First-principles data

| compound | symmetry | case | observed | method | theoretical band-gap energy [eV] |
|---|---|---|---|---|---|
| Li₂Cd₂PBi | R3m | - | - | PBEsol+D3 | 0.00 |
| ZrSe₃ | P2₁/m | under uniaxial strain of +2% in the [010] direction | unstrained ZrSe3 (P21/m): band gap = 1.1 eV (single crystal, 295 K, optical absorption) | HSE06+D3(BJ) | 0.83 |
| PbCdBr₂I₂ | C2/m | - | - | DFT (LDA) | 2.22 |
| LaYMo₂N₆ | Pm | under uniaxial strain of -1.2% in the [001] direction | - | M06-HF | 7.92 |
| wurtzite ZnS | P63mc | -4.5% uniaxial strain along [1-100] | unstrained ZnS (2H, P63mc): band gap = 3.91 eV (2 K, gap at Gamma) | DFT-r2SCAN | 2.65 |
| LaPtGe₃ | I4mm | under uniaxial strain of +3% in the [001] direction | - | DFT-HSE06 | 0.00 |
| ScZrRuPt | F-43m | biaxially strained by +2% in the (001) plane | - | DFT-HSE06 | 0.00 |
| AlBNP | Pmm2 | biaxially strained by -1% in the (010) plane | - | DFT-HSE06 | 0.00 |
| ScAuF₄ | P4/mmm | - | - | DFT-HSE06 | 2.68 |
| Cs₂KRbAu₂P₂ | Pm | pressurized to 4 GPa | - | DFT-HSE06 | 1.26 |
| Co₂C | Pnnm | under uniaxial strain of -1.2% in the [100] direction | - | r2SCAN+rVV10 | 0.00 |
| LiCaZrAu | F-43m | - | - | MS2 | 0.00 |
| Na₂Ti₂O₅ | C2/m | - | - | DFT-PBEsol | 3.19 |
| In2Ga2AsP2Sb | P2 | -1% biaxial strain in the (100) plane | - | DFT-HSE06 | 0.68 |
| CsNaPH | P3m1 | pressurized to 2 GPa | - | QSGW | 3.22 |
| Sr₂NBr | R3m | in the Ca₂NBr lattice | - | RS-DDH | 3.15 |
| HfPt₂Cu | P4/mmm | - | - | DFT-r2SCAN | 0.00 |
| ZrPtGe | P-62m | - | - | DFT-HSE06 | 0.00 |
| Ga2Te5 | I4/m | - | Ga2Te5 (I4/m): smallest direct gap = 1.36 eV (film, optical absorption corrected for scattering) | DD-PBE0 | 1.36 |
| Cs2AgAlCl6 | Fm-3m | - | - | r2SCAN+D3(BJ) | 2.88 |
| SrMg₂Sb₂ | P-3m1 | - | - | BLYP | 1.36 |
| Sc₂InAlN₄ | P3m1 | pressurized to 12 GPa | - | DFT-HSE06 | 2.30 |
| CTe₂ | Pa-3 | - | - | HSE06+D3(BJ) | 1.59 |
| MgHgS₂ | P-4m2 | pressurized to 1 GPa | - | PBE0@PBE | 2.86 |
| RbYSeTe | R3m | - | - | DFT-HSE06 | 2.19 |
| Al2S3 | C2/m | - | Al2S3 (wurtzite): band gap = 4.1 eV (298 K) | HSE06+D3(BJ) | 3.21 |
| Al₂BP₂As | I-4m2 | under uniaxial strain of -1% in the [100] direction | - | DFT-HSE06 | 1.42 |
| Te | P3₁21 | pressurized to 1 GPa | Te (P3121) at ambient pressure: band gap = 0.33 eV (298 K) | DFT-HSE06 | 0.67 |
| Ta₂Hf₂Ru | I4/mmm | - | - | DFT-HSE06 | 0.00 |
| Zr5Co | P4/mmm | +1.5% shear strain between [100] and [001] | - | rMS-RPBEl | 0.00 |
| Sn3Ge8C | P3m1 | - | - | DFT-r2SCAN | 0.00 |
| CdMg₂S₂Se | R3m | pressurized to 4 GPa | - | HISS | 3.19 |